Simulation summary

With PBEsol+D3, we obtain for CaC2 (calcium carbide) [P-1, no. 2] (starting from P-1 structure 1) (remark: doubtful: it includes the strain energy of another functional's geometry) an energy relative to the I4/mmm structure of -0.64 meV/atom.
Calculations on Ni3AuIn2 [P6/mmm, no. 191] with r²SCAN yield a lattice constant a of 5.141 Å, a lattice constant c of 4.364 Å, a density of 10.02 g/cm³, a mean distance to the nearest neighbour of 2.593 Å, a shortest distance from Au to its first shell of neighbours of 2.571 Å and a longest distance from Au to its first shell of neighbours of 2.571 Å.
Calculations on LiTlO [Pmmn, no. 59] with GGA-PBEsol yield a formation energy of -1.21 eV per atom.
Calculations on ZrSi4C4Sn [Cm] with GGA-PBEsol yield a formation energy of 0.14 eV per atom.
With GGA-PBEsol, we obtain for ordered Li0.5Na0.5AlSe2 [Pmm2, no. 25] a volume of 24.6 Å³ per atom.
With MACE-MPA-0 (machine-learned potential), we obtain for YMn2SnSi [I4mm] (remark: not the ground state) a shear modulus (Hill average) of 48.42 GPa, a Young's modulus (Hill average) of 121.0 GPa, an elastic constant C11 of 111.7 GPa, an elastic constant C12 of 66.88 GPa, an elastic constant C13 of 57.02 GPa and an elastic constant C33 of 141.5 GPa.
Calculations on AgMnSe2 [R3m] with OFR2 yield a net magnetic moment of 1.00 μB per atom.
With r²SCAN-L, we obtain for Pb2CdSn3S6 [C2/m, no. 12] (remark: doubtful) a mean electron effective mass of 0.20 electron masses.
When Li2O (Fm-3m) is measured, the volume is 8.23 Å³/atom (diffraction). With r²SCAN, we obtain for anticotunnite lithium oxide a volume of 7.6 Å³ per atom.
With rVV10, we obtain for ordered ReS0.5Se0.5Te [P3m1, no. 156] a volume of 22.5 Å³ per atom.
Calculations on ZnIr2Ge [Fm-3m] with LDA yield a Poisson's ratio (Hill average) of 0.394, a longitudinal speed of sound in a polycrystal of 4.668 km/s, a transverse speed of sound in a polycrystal of 1.952 km/s and an elastic Debye temperature of 276.6 K.
Calculations on La5Ag4Sn [P4/mmm, no. 123] with r²SCAN yield a volume of 28.4 Å³ per atom.